Computed values

δ-Sb2Te, (01-13)-oriented surface
functional: vdW-DF3-opt2
WF: 4.50 eV

Ti3Re2Sn [P4/mmm], (001)-oriented surface
functional: r2SCAN meta-GGA
WF: 4.42 eV

Dy3Ag6Sn5 [Immm], (011)-oriented surface
functional: r2SCAN+rVV10
WF: 4.30 eV

Ho5Tl2Ga [I4/mcm], (112) surface
functional: r2SCAN meta-GGA
WF: 3.56 eV

Heusler MgNi2In [Fm-3m], (331) surface, no spin
functional: DFT (PBEsol)
WF: 4.12 eV

Hf4TiC5 [I4/m], (310)-oriented surface
functional: r2SCAN meta-GGA
WF: 4.21 eV

CeB4 [P4/mbm], (211)-oriented surface
functional: r2SCAN+rVV10
WF: 3.92 eV

Ta2Si [I4/mcm], (101)-oriented surface
functional: r2SCAN meta-GGA
WF: 3.98 eV

Pd6Ag2S [Fm-3m], (311) surface
functional: r2SCAN meta-GGA
WF: 4.85 eV

Pr2NiIr3 [R-3m], (01-12)-oriented surface, spin-unpolarized
functional: r2SCAN meta-GGA
WF: 3.38 eV

Zr2Ni3Si4 [Cmce], (101) surface, no spin
functional: r2SCAN meta-GGA
WF: 4.36 eV

CeZrIn6 [P4/mmm], (112)-oriented surface
functional: r2SCAN+rVV10
WF: 4.01 eV

Zr6ON2 [Pnnm], (012)-oriented surface
functional: r2SCAN meta-GGA
WF: 3.13 eV

ThCr2Si2C [P4/mmm], (001)-oriented surface
functional: r2SCAN meta-GGA
WF: 2.88 eV

B2 NiAl, (110)-oriented surface, spin-unpolarized
functional: r2SCAN meta-GGA
WF: 4.84 eV
measured: work function = 4.81 eV (CsCl structure (B2), (110) face, photoemission low-energy cutoff)

Pd13B2 [P-1], (101) surface
functional: RPBE
WF: 4.44 eV